First-principles data

Task: estimate the LDA result for tetragonal TiHfSi$_2$S$_8$ in I$\bar{4}$m2.
Answer: electron effective mass 1.64 electron masses

Task: estimate the LDA result for orthorhombic intermetallic TaRuIrAl in Pmmm.
Answer: volume 14 Å³ per atom

Task: estimate the HSE06 result for rhombohedral lithium scandium tantalum oxide LiSc$_2$TaO$_6$ in R3 ((0001) plane strained biaxially by +2.25%).
Answer: calculated smallest direct gap 5.907 eV, energy relative to the unstrained cell 11.84 meV/atom and mean in-plane stress, positive in tension 7.093 GPa

Task: estimate the PBEsol result for monoclinic cesium lithium magnesium oxide CsLiMgO$_2$ in C2/m.
Answer: electron effective mass 0.38 electron masses

Task: estimate the PBEsol result for orthorhombic intermetallic Au$_2$Pt in Immm.
Answer: lowest optical phonon at the zone centre (negative if imaginary) 86.26 cm⁻¹, electron-phonon coupling constant λ 0.118 and electrons' mean free path at 300 K 37.70 nm

Task: estimate the SevenNet-l3i5+D3(BJ) (machine-learned potential) result for 2H-YCuO2 in P63/mmc.
Answer: volume 15 Å³ per atom

Q: What does r²SCAN give for hexagonal niobium ruthenium silicide NbRuSi in P$\bar{6}$m2 (+3% (10$\bar{1}$0) biaxial strain, out-of-plane dimension fixed)?
A: The calculated band gap is 0.0 eV.
In the lab, unstrained NbRuSi (TiFeSi type, oI36, Ima2) shows a band gap of 0 eV (a metal, no gap).

Q: What does r²SCAN give for rhombohedral CdBe$_3$Se$_2$Te$_2$ in R3m?
A: The hole mass (harmonic mean over directions) is 0.372 m_e.

Task: estimate the r²SCAN result for K4TlF5 in I4.
Answer: electron effective mass 1.06 electron masses

Q: What does r2SCAN+rVV10 give for monoclinic PbIn$_2$GeI$_4$Br$_2$ in Cm?
A: The volume is 37 Å³ per atom.

Q: What does HSE06 give for tetragonal Ca$_2$SrNP in P4/mmm?
A: The density is 3.134 g/cm³, the mean distance to the nearest neighbour is 2.592 Å, the lattice constant a is 4.732 Å, the lattice constant c is 5.034 Å and the mean distance from the P site to its 12 nearest neighbours is 3.418 Å.

Task: estimate the PBEsol result for tetragonal Sr$_2$OTe in P4/nmm.
Answer: shear modulus (Hill average) 18.35 GPa, Young's modulus (Hill average) 48.78 GPa, elastic constant C11 72.54 GPa, elastic constant C12 65.29 GPa and elastic constant C13 16.10 GPa

Q: What does r²SCAN give for hexagonal RbIF$_2$ in P6$_3$/mmc (remark: without LO-TO splitting)?
A: The highest zone-center phonon is 465 cm⁻¹.

Q: What does SOGGA give for NbAg2Cu in P4/mmm?
A: The largest spin moment on one atom is 0.000 μB.

Task: estimate the PET-OMat-S (machine-learned potential) result for cubic Hf3N4 in I-43d.
Answer: volume 11 Å³ per atom
In the lab, it shows a volume of 10.75 Å³/atom (diffraction).

Task: estimate the r2SCAN+D4 result for orthorhombic Ga$_3$InAs$_2$Sb$_2$ in Amm2 (external pressure of 8 GPa).
Answer: volume 24 Å³ per atom

Q: What does r²SCAN give for tetragonal Mg$_3$BN$_3$ in P4/mmm?
A: The lowest optical phonon at the zone centre (negative if imaginary) is 152.2 cm⁻¹, the mean lattice thermal conductivity at 300 K is 17.07 W/(m K), the lattice thermal conductivity across the c axis at 300 K is 18.77 W/(m K), the lattice thermal conductivity along the c axis at 300 K is 13.66 W/(m K) and the mean lattice thermal conductivity at 300 K with a single isotope of each element is 17.60 W/(m K).

Q: What does PBEsol give for Ba2Ca2P2O in I4/mmm?
A: The lowest optical phonon at the zone centre (negative if imaginary) is 71.17 cm⁻¹.

Task: estimate the HSE12s result for rhombohedral platinum fluoride PtF$_3$ in R$\bar{3}$c (remark: doubtful: it relaxed to a cell whose proportions differ from the given one's by over 8%).
Answer: density of states within about 0.2 eV of the Fermi level 0.292 states/eV per atom

Q: What does HSE06 give for cubic cesium lithium aluminum chloride Cs$_2$LiAlCl$_6$ in Fm$\bar{3}$m (external pressure of 1 GPa)?
A: The calculated band gap is 5.4 eV.

Q: What does HSE06 give for Mn4Pd4BiSb3 in P-43m?
A: The spin polarisation near the Fermi level is 22.39 % and the largest spin moment on one atom is 4.494 μB.

Task: estimate the rVV10 result for rhombohedral vanadium sulfide VS$_2$ in R$\bar{3}$m ((0001) plane strained biaxially by +1.6%).
Answer: volume 18 Å³ per atom

Q: What does evGW@r2SCAN give for TlHfS2Cl in P21/m (+1.5% uniaxial strain along [010])?
A: The calculated band gap is 3.0 eV.

Task: estimate the HISS result for tetragonal intermetallic Mg$_3$Cd$_3$Zn$_4$Sn$_2$ in I4/mmm.
Answer: volume 20 Å³ per atom